Calculated properties

* In₂PAs [Cm, No. 8]: SevenNet-l3i5 (machine-learned potential) V/N 28.0 Å³ per atom
* TaTi₆Nb₅Al₁₂ intermetallic [I4mm, No. 107]: GGA-PBEsol V/N 16.1 Å³ per atom
* V₄Ru₃Co intermetallic [P4/mmm, No. 123]: r²SCAN V/N 13.1 Å³ per atom
* Mg₃Zr₄ intermetallic [P6₃/m, No. 176]: EAM (force field) V/N 22.1 Å³ per atom
* Ba₂Y₂LiCuSe₆ [Pm, No. 6]: r²SCAN V/N 27.6 Å³ per atom
* InAl₄As₄Sb [Imm2, No. 44]: PET-OMAD-S (machine-learned potential) V/N 25.0 Å³ per atom
* IrBiS (iridium bismuth sulfide) [Pca2₁, No. 29]: SevenNet-l3i5+D3(BJ) (machine-learned potential) V/N 19.3 Å³ per atom
* Cd₂Zn₄S₂Te₃Se [Cm, No. 8]: r²SCAN V/N 26.5 Å³ per atom
* AlSb [P63/mmc]: MACE-MPA-0 (machine-learned potential) V/N 23.7 Å³ per atom [measured: AlSb (F-43m): volume 28.86 Å³/atom (diffraction)]
* SrCaSiGeN2 [Pm]: PET-OMat-S (machine-learned potential) V/N 17.0 Å³ per atom
* FeAuSb4 [P2/m]: SevenNet-l3i5 (machine-learned potential) V/N 23.5 Å³ per atom
* Zr₂Ru₃NiSi₂Ge [Amm2, No. 38]: MS1 V/N 15.0 Å³ per atom
* Ba₄Ca₂FeRuSe₁₂ [C2/m, No. 12]: GGA-PBEsol V/N 26.9 Å³ per atom
* RbAuBr₄ (rubidium gold bromide) [P2₁/c, No. 14]: HSE V/N 36.9 Å³ per atom [measured: volume 33.87 Å³/atom (diffraction)]
* Cd2SeTe [P4/nmm]: PET-MAD-S 1.6 (machine-learned potential) V/N 25.8 Å³ per atom
* La₂CrGa₆ intermetallic [Fm-3m, No. 225]: PET-OMat-S (machine-learned potential) (remark: not the ground state) V/N 20.3 Å³ per atom